GePbC in I41md by PBEsol (remark: doubtful: the cell's symmetry or starting geometry may have kept it from a lower structure) => atomic volume 20.0 Å^3/atom
MoCoNi3 in #8 by PBEsol => atomic volume 11.2 Å^3/atom
CoNiSi2 in #11, superlattice with a 4 + 4 repeat by PET-OMat-S (machine-learned potential) => atomic volume 11.4 Å^3/atom
HfCr2 in #227 by r2SCAN => atomic volume 14.6 Å^3/atom
Heusler FeCo2Ge in Fm-3m by HSE06 => atomic volume 11.7 Å^3/atom
Mg2Cd2CoCu3 in #99, superlattice with a 1 + 1 repeat by PET-OMat-S (machine-learned potential) => atomic volume 15.5 Å^3/atom
Fe3CoIn4 in #123 by SevenNet-l3i5 (machine-learned potential) => atomic volume 15.9 Å^3/atom
Li3AgH4S4 in P2 by PET-OMat-S (machine-learned potential) => atomic volume 16.6 Å^3/atom
Zn2HfSnO6 in #146, superlattice with a 2 + 2 repeat by SevenNet-0+D3(BJ) (machine-learned potential) => atomic volume 11.6 Å^3/atom
SrRhNiSb2 in P4/nmm by r2SCAN => atomic volume 21.2 Å^3/atom
TaNi3 in Pmmn by PET-OMat-S (machine-learned potential) => atomic volume 12.3 Å^3/atom [experimental value: volume = 12.34 Å³/atom (diffraction)]
Hf2Zr2C2SeS in #187, superlattice with a 1 + 1 repeat by PBEsol => atomic volume 15.2 Å^3/atom
ZrMnCoPb in #216 by r2SCAN (remark: not the ground state; doubtful: the cells may be in different spin or electronic states, so their differences needn't come from the stated change) => atomic volume 17.3 Å^3/atom
Cr3Si-type V3Pt by HSE12 => atomic volume 13.5 Å^3/atom [experimental value: volume = 13.95 Å³/atom (diffraction)]
CoPd2InSb in #187 by PET-OMat-S (machine-learned potential) => atomic volume 17.8 Å^3/atom
SrPd2GaSi in P4/nmm by HSE06 => atomic volume 19.3 Å^3/atom
Co2Ni3Pt3Al4 in #6, superlattice with a 1 + 1 repeat by PET-OMat-S (machine-learned potential) => atomic volume 13.0 Å^3/atom
ZrSnS2TeSe in Pm, 1 + 1 superlattice by r2SCAN+D3(BJ) => atomic volume 26.2 Å^3/atom
KNaTe in #129 by r2SCAN => atomic volume 34.9 Å^3/atom [experimental value: KNaTe (Pnma): volume = 33.78 Å³/atom (diffraction)]
HfInN2 in P4/mmm, 1 + 1 superlattice by SCAN => atomic volume 12.2 Å^3/atom
ZrTiMo2Mg2C2 in #156, superlattice with a 2 + 2 repeat by PET-OMat-S (machine-learned potential) => atomic volume 15.6 Å^3/atom
La2Cu2Zn4SiGe in #25, superlattice with a 1 + 1 repeat by PET-OMat-S (machine-learned potential) => atomic volume 18.8 Å^3/atom
B2AsP in #26 by GFN1-xTB (tight binding) => atomic volume 12.5 Å^3/atom
LiHg2InSe2S2 in #5, superlattice with a 1 + 1 repeat by r2SCAN => atomic volume 26.0 Å^3/atom
ScGaNb2O8 in P2, 1 + 1 superlattice by MACE-MPA-0 (machine-learned potential) => atomic volume 11.6 Å^3/atom
PbSnSe2 in #160 by MS-B86bl => atomic volume 29.8 Å^3/atom
TiCoB3 in #63 by PET-OMat-S (machine-learned potential) => atomic volume 8.3 Å^3/atom
A15 V3Pd by r2SCAN => atomic volume 13.7 Å^3/atom [experimental value: volume = 13.96 Å³/atom (diffraction)]
HfNbPt2Ge2 in #31 by PET-MAD-S 1.6 (machine-learned potential) => atomic volume 16.4 Å^3/atom
Sc4Fe4Si3Ge in #6 by r2SCAN (remark: doubtful: a missing or small moment may come from starting with too little spin, or none) => atomic volume 14.7 Å^3/atom
PtAg5 in #123 by EAM (force field) => atomic volume 16.4 Å^3/atom
Ba2Mg4Au2ZnCd in #99, superlattice with a 1 + 1 repeat by HSEsol+SOC => atomic volume 25.8 Å^3/atom